Computed values

Y2Bi2AsCl (#156) | PBE+D3(BJ) | formation energy -0.73 eV/atom
3R-MoS2 (R3m) | GFN1-xTB (tight binding) (remark: doubtful: it relaxed to a cell whose proportions differ from the given one's by over 8%) | volume 17.8 Å³/atom; vs experiment: volume 17.68 Å³/atom (diffraction)
ordered Cd0.5Mg0.5S (#160), +1.5% (0001) biaxial strain | DFT (PBE) | volume 25.0 Å³/atom
KPbCl3 (#221) | SCAN | theoretical band gap 2.26 eV
Si2CGe (#156), +0.75% strain applied along the [1-100] axis | CHGNet 0.3.0 (machine-learned potential) | volume 14.6 Å³/atom
SrRuO3 (I4/mcm), -2.4% biaxial strain in the (100) plane | DFT (PBE) | net magnetic moment 0.34 μB/atom; vs experiment: SrRuO3 (Pnma): net moment 0.324 μB/atom (roughly, extrapolated to 0 K, by SQUID magnetometry, on a single crystal)
Fe2CoPt2 (#107) | revTPSS | net magnetic moment 1.60 μB/atom
Sr3Hf2NbO9 (P-3m1) | revPBE | volume 14.3 Å³/atom